molybdenum disulfide [#194]; LDA, of the electrons alone, at long wavelengths; index of refraction (n) 3.570; birefringence δ 1.210 [expt.: refractive index 4.7 (molybdenite, at 589.3 nm), size of the birefringence 1.34 (layered, uniaxial, at 1550 nm, optically negative, spectroscopic ellipsometry)]
BiLiS2 [#227]; r2SCAN, of the electrons alone, at long wavelengths; index of refraction (n) 2.923; birefringence δ 0.000
InAcSe2 [#166]; r2SCAN, of the electrons alone; index of refraction (n) 2.676; birefringence δ 0.046
PbRb2F4 [#62]; r2SCAN, of the electrons alone, at long wavelengths; index of refraction (n) 1.573; birefringence δ 0.080
BaNb2Si3O12 [P213]; r2SCAN, of the electrons alone, at long wavelengths; index of refraction (n) 1.850; birefringence δ 0.000
NaAuSe [Pmma]; r2SCAN, of the electrons alone; index of refraction (n) 2.384
AgTlNa2F6 [#146]; r2SCAN, of the electrons alone, at long wavelengths; index of refraction (n) 1.619; birefringence δ 0.008
ScNaRb2F6 [#225]; r2SCAN, of the electrons alone, at long wavelengths; index of refraction (n) 1.457; birefringence δ 0.000
indium oxybromide [#59]; r2SCAN, of the electrons alone, at long wavelengths; index of refraction (n) 1.922; birefringence δ 0.202
Hf3GeO8 [#1]; r2SCAN, of the electrons alone, at long wavelengths; index of refraction (n) 2.110; birefringence δ 0.080
TlAuZrTe3 [Cmc21]; r2SCAN, of the electrons alone, at long wavelengths; index of refraction (n) 3.782; birefringence δ 0.744
CuTc7Si13 [#9]; r2SCAN, of the electrons alone, at long wavelengths; index of refraction (n) 5.194; birefringence δ 0.377
KAlO2 [I-42d]; r2SCAN, of the electrons alone, at long wavelengths; index of refraction (n) 1.607; birefringence δ 0.006 [expt.: KAlO2 (cubic, Fd-3m): refractive index 1.603 (single crystal, at 589 nm)]
Pb7GeS8 [P213]; r2SCAN, of the electrons alone, at long wavelengths; index of refraction (n) 3.331; birefringence δ 0.000
GeSe2O6 [#14]; r2SCAN, of the electrons alone, at long wavelengths; index of refraction (n) 1.825; birefringence δ 0.124
Nb2BiYO8 [#5]; r2SCAN, of the electrons alone, at long wavelengths; index of refraction (n) 2.296; birefringence δ 0.169
Au3NaSe2 [#164]; r2SCAN, of the electrons alone; index of refraction (n) 2.775
ZnNi(CN)4 [P4/nmm]; r2SCAN, of the electrons alone, at long wavelengths; index of refraction (n) 1.683; birefringence δ 0.292
thortveitite-type calcium pyroarsenate; r2SCAN, of the electrons alone, at long wavelengths; index of refraction (n) 1.700; birefringence δ 0.045
NaKSO4 [#143]; r2SCAN, of the electrons alone, at long wavelengths; index of refraction (n) 1.501; birefringence δ 0.007 [expt.: NaKSO4 (phase not stated): refractive index 1.49 (at 589 nm, in the basal plane)]
ordered Rb0.5Na0.5MgF3 [#36]; r2SCAN, of the electrons alone, at long wavelengths; index of refraction (n) 1.417; birefringence δ 0.001
Ga2SiO5 [#36]; r2SCAN, of the electrons alone, at long wavelengths; index of refraction (n) 1.674; birefringence δ 0.043
Na5Si(PO4)3 [R32]; r2SCAN, of the electrons alone, at long wavelengths; index of refraction (n) 1.561; birefringence δ 0.006
brannerite-type zinc metavanadate; r2SCAN, of the electrons alone, at long wavelengths; index of refraction (n) 2.304; birefringence δ 0.269